Calculated properties

When TiNbAl (space group Imm2) is calculated with r2SCAN+SOC, the electronic DOS in a window of about ±0.2 eV centered on the Fermi energy is 0.921 states/eV per atom and the average Fermi velocity is 3.100 10⁵ m/s.

When WNi3 (space group R-3m) is calculated with DFT-LDA, the electronic DOS in a window of about ±0.4 eV centered on the Fermi energy is 1.705 states/eV per atom and the maximum site-projected spin moment is 0.001 Bohr magnetons.

When Cs2ZnCl2Br2 (space group I4/mmm) is calculated with r2SCAN+D3(BJ), the calculated smallest direct gap is 3.621 eV.

When In2Ge2ScGaTe6 (space group C2) is calculated with r2SCAN meta-GGA, the average nearest-neighbor distance around Ga (CN = 6) is 3.083 Å and the average nearest-neighbor distance around Sc (CN = 6) is 2.963 Å.

We ran DFT (PBEsol) on YInTe2 (space group Amm2) and found that its ΔHf is -0.97 eV per atom.

We ran r2SCAN+rVV10 on Ge2C (space group I-4m2) and found that its electronic DOS in a window of about ±0.2 eV centered on the Fermi energy is 0.029 states/eV per atom.

When BeZn3S3Se (space group R3m) is calculated with SOGGA, the volume is 18.4 Å³ per atom.

We ran r2SCAN meta-GGA on Sc2Au3Ag (space group P4mm) and found that its volume is 18.4 Å³ per atom.

When SrMg2Si2 (space group I4/mmm) is calculated with SCAN+rVV10, the volume is 22.2 Å³ per atom.

We ran TPSS on RuPdAlGa (space group Pmmm) and found that its electronic DOS in a window of about ±0.2 eV centered on the Fermi energy is 0.295 states/eV per atom and its average Fermi velocity is 5.588 10⁵ m/s.

When perovskite potassium zinc trifluoride (space group Pm-3m) is calculated with r2SCAN meta-GGA, the direction-averaged lattice contribution to the thermal conductivity at room temperature is 3.307 W/(m·K) and the direction-averaged lattice contribution to the thermal conductivity at room temperature with every element isotopically pure is 3.319 W/(m·K). Experimentally, it has a thermal conductivity of 5.5 W/(m K) (295 K).

We ran DFT (PBEsol) on Ta3In (space group Pm-3n) and found that its volume is 18.2 Å³ per atom.

When Pb2Fe2OS2F2 (space group I4/mmm) (-3% isotropic strain within the (001) plane) is calculated with BEEF-vdW, the total magnetic moment per atom is 0.86 μ_B/atom.

When ZrTe2 (zirconium(IV) telluride) (space group R-3m) (P = 4.5 GPa) is calculated with r2SCAN+D3(BJ)-ATM+SOC, the electronic DOS in a window of about ±0.2 eV centered on the Fermi energy is 0.273 states/eV per atom and the average Fermi velocity is 5.677 10⁵ m/s.

When Ca4TeSeF4 (space group Cmmm) is calculated with HSE06 hybrid DFT (remark: without LO-TO splitting), the highest phonon wavenumber at q = 0 (without LO–TO splitting) is 370 cm-1.

We ran r2SCAN meta-GGA on BaIn2 (space group Imma) (-0.75% biaxial strain in the (001) plane) and found that its unit-cell parameter a is 5.237 Å, its b-axis length is 8.546 Å, its length of lattice vector c is 8.668 Å, its mass density is 6.283 g cm⁻³, its mean nearest-neighbour distance is 3.193 Å and its shortest Ba–neighbor distance in the first coordination shell is 3.541 Å.

We ran r2SCAN meta-GGA on Li2Ta2SeS3 (space group P3m1) and found that its volume is 16.2 Å³ per atom.

When CaAuLi (space group Imm2) (at 4.5 GPa) is calculated with HSE06 hybrid DFT (remark: without LO-TO splitting), the highest phonon wavenumber at q = 0 (without LO–TO splitting) is 401 cm-1.

We ran HSE06 hybrid DFT on B3AlN4 (space group Cm) and found that its calculated bandgap is 2.87 eV.

We ran PBEsol+SOC on YCo3B2 (space group P6/mmm) and found that its electronic DOS in a window of about ±0.2 eV centered on the Fermi energy is 0.561 states/eV per atom.

We ran r2SCAN meta-GGA on Pb2Sn2Se2TeS (space group Cm) (under uniaxial strain of +0.8% in the [010] direction) and found that its strain-induced change in total energy is 0.313 meV per atom and its uniaxial tensile stress (negative in compression) is 0.422 GPa.

We ran LDA (VWN) on TiRuAuSn (space group I-4m2) and found that its electronic DOS in a window of about ±0.2 eV centered on the Fermi energy is 0.867 states/eV per atom and its average Fermi velocity is 2.390 10⁵ m/s.

We ran HSE06 hybrid DFT on Y2ZrScP2 (space group Immm) (+0.8% isotropic strain within the (001) plane) and found that its electronic DOS in a window of about ±0.2 eV centered on the Fermi energy is 0.827 states/eV per atom, its strain-induced change in total energy is 1.344 meV per atom and its ⟨σ∥⟩ (tension positive) is 1.276 GPa.

When Sc2TeSe (space group P-6m2) is calculated with DFT (PBEsol), the speed of sound (longitudinal, polycrystalline) is 4.999 km s⁻¹, the polycrystalline transverse sound velocity is 2.837 km s⁻¹ and the Debye temperature from elastic constants is 334.6 K.

When double perovskite LiLa2NbO6 (-0.5% isotropic strain within the (001) plane) is calculated with MACE-MPA-0 (machine-learned potential), the strain-induced change in total energy is 0.310 meV per atom and the ⟨σ∥⟩ (tension positive) is -0.756 GPa.

When LiScAuIn (space group F-43m) is calculated with PET-OMat-S (machine-learned potential) (remark: without LO-TO splitting), the highest phonon wavenumber at q = 0 (without LO–TO splitting) is 332 cm-1.

When Bi2AsSe2 (space group C2/m) is calculated with r2SCAN meta-GGA, the mean nearest-neighbor distance dNN(Se) is 2.714 Å.

When HfNi2Cu (space group I-4m2) is calculated with SevenNet-l3i5 (machine-learned potential), the Hill-averaged shear modulus GH is 47.03 GPa, the Hill Young's modulus EH is 129.7 GPa, the elastic tensor component C11 is 210.8 GPa, the elastic tensor component C12 is 166.1 GPa, the elastic tensor component C13 is 152.3 GPa and the elastic tensor component C33 is 244.8 GPa.

When MgCdBe4Te6 (space group P3m1) is calculated with DFT (PBEsol), the Debye temperature from elastic constants is 249.7 K.

We ran r2SCAN meta-GGA on MnPtBr6 (space group R-3) (remark: not the ground state) and found that its mass density is 5.719 g cm⁻³, its mean nearest-neighbour distance is 2.526 Å, its unit-cell parameter a is 6.466 Å, its length of lattice vector c is 17.55 Å and its mean distance between the manganese site and the 6 closest atoms is 2.673 Å.

We ran EV93 on Mg2YSbO6 (space group R-3) and found that its directional harmonic mean hole mass ⟨1/mh*⟩⁻¹ is 2.123 m_e.

When MgMnCo2 (space group P4/mmm) (-0.75% isotropic strain within the (001) plane) is calculated with r2SCAN meta-GGA, the volume is 12.4 Å³ per atom.